{"formula": "Cu₂CaO₄", "sg": "I4₁/a", "case": "temperature: 300, mass of: Ca, mass: 300.0", "xc": "Boltzmann equation in r2SCAN, with Ca's mass set to 300", "Tr(κph)/3 at T = 300 K from the phonon Boltzmann equation at the r2SCAN level, with one atomic species assigned a different mass [W/m·K]": 10.44, "maximum directional κL at 300 K from the r2SCAN phonon Boltzmann transport equation with one element's mass modified [W/m·K]": 12.01, "lowest directional κL at 300 K (r2SCAN, phonon BTE, mass of one element altered) [W/m·K]": 9.65, "κ_lat anisotropy ratio (max/min) at 300 K from the r2SCAN phonon BTE with mass substitution on a single element": 1.24, "orientationally averaged lattice thermal conductivity κl at 300 K with monoisotopic elements and mass substitution on one species (Peierls–Boltzmann equation, r2SCAN) [W/m·K]": 10.70, "mean phonon Γ/ω at 300 K (r2SCAN BTE, atomic mass of one species altered) [%]": 1.16}
{"formula": "ordered inverse spinel zinc orthotitanate", "xc": "r2SCAN+rVV10", "volume [Å³ per atom]": 10.7, "lab value": "volume 10.81 Å³/atom (diffraction)"}
{"formula": "NbIBr₂Cl(203̄) surface", "sg": "C2/m", "xc": "r2SCAN+rVV10", "surface energy γ [J/m^2]": 0.14}
{"formula": "Nb₄TiSr₃O₁₅", "sg": "Pc", "xc": "r2SCAN", "bulk elastic modulus [GPa]": 125}
{"formula": "Ba₂PCl", "sg": "R3̄m", "xc": "a model fitted to full electron-phonon transport (PBEsol, on bands fitted to HSE06's)", "highest direction-averaged electron power factor (PF), modelled by a fit to full matrix elements [μW/(cm K²)]": 6.0}
{"formula": "magnesium aluminate", "sg": "Fd3̄m", "case": "temperature: 300", "xc": "Boltzmann equation in PET-MAD, on a structure that the potential relaxed and DFT didn't", "average κL at 300 K (MLIP, BTE) [W/m·K]": 33.72, "phonon thermal conductivity in the direction of highest conductivity at 300 K from Boltzmann transport calculations with an ML potential [W/m·K]": 33.72, "smallest eigenvalue of κ_lat (ML potential, phonon BTE, T = 300 K) [W/m·K]": 33.72, "lattice thermal conductivity anisotropy ratio κ_max/κ_min at 300 K (BTE, machine-learned potential)": 1.00, "Tr(κL)/3 of the isotope-pure crystal at 300 K from the phonon Boltzmann equation with an ML interatomic potential [W/m·K]": 34.18, "mean relative phonon linewidth at 300 K (BTE, machine-learning potential) [%]": 0.79, "lab value": "thermal conductivity 0.15 W/(cm K) (spinel, single crystal, 298 K)"}
{"formula": "Ba2Sn3O8", "sg": "C2/m", "xc": "r2SCAN0, of the electrons alone, at long wavelengths", "birefringence": 0.070, "refr. index": 1.801}
{"formula": "V₃GaO₉", "sg": "C2/m", "xc": "r2SCAN+U", "volume [Å³ per atom]": 11.8}
{"formula": "Zn₅Cu₄La₂(131) surface", "sg": "Fmmm", "xc": "r2SCAN", "vacuum work function [eV]": 3.48}
{"formula": "Ga₇PdBa₂(104) surface", "sg": "P4̄m2", "xc": "r2SCAN", "surface energy γ [J/m^2]": 0.79}
{"formula": "InSbSe", "sg": "P21/m", "xc": "r2SCAN+rVV10", "exfoliation energy [meV/Å^2]": 23.2}
{"formula": "hexagonal Ge2Sb2Te5", "sg": "P-3m1", "xc": "r2SCAN+rVV10", "formation energy from the elements [eV/atom]": -0.07, "lab value": "formation enthalpy -96.16 kJ/mol (layered tetradymite-like, 298 K, silver-saturated, extrapolated from 455-505 K, EMF of galvanic cells)"}
{"formula": "CdBa", "sg": "Pm3̄m", "xc": "r2SCAN+rVV10", "bulk elastic modulus [GPa]": 24}
{"formula": "CuGa3As2Se2", "sg": "P-4m2", "xc": "AMSET without the carriers' screening of phonons (r2SCAN's bands fitted to HSE06's, with spin-orbit coupling)", "electron mobility at n = 10¹⁹ cm⁻³ and 600 K (AMSET) [cm²/Vs]": 425}
{"formula": "orthorhombic perovskite calcium titanate", "xc": "HSE06", "a-axis lattice thermal conductivity at 300 K (BTE, HSE06) [W/m·K]": 3.20, "BTE-calculated LTC along the b axis at 300 K using HSE06 [W/m·K]": 2.89, "c-axis lattice thermal conductivity at 300 K from the Boltzmann transport equation with HSE06 [W/m·K]": 2.95, "κ-weighted median phonon MFP (HSE06, BTE, 300 K) [nm]": 1.2, "isotropic average of κl at 300 K in the absence of isotopic disorder (HSE06 Boltzmann transport calculation) [W/m·K]": 3.03, "fraction of the scattering of heat-carrying phonons arising from four-phonon (4ph) processes in an HSE06 Boltzmann transport calculation at 300 K [%]": 21.0, "lab value": "thermal conductivity 0.0439 W/(cm K) (335.2 K), thermal conductivity 4.7 W/(m K) (ceramic, 298 K, 2.2% porosity)"}
{"formula": "CaB2C6", "sg": "Fmm2", "xc": "r2SCAN", "formation energy from the elements [eV/atom]": -0.21}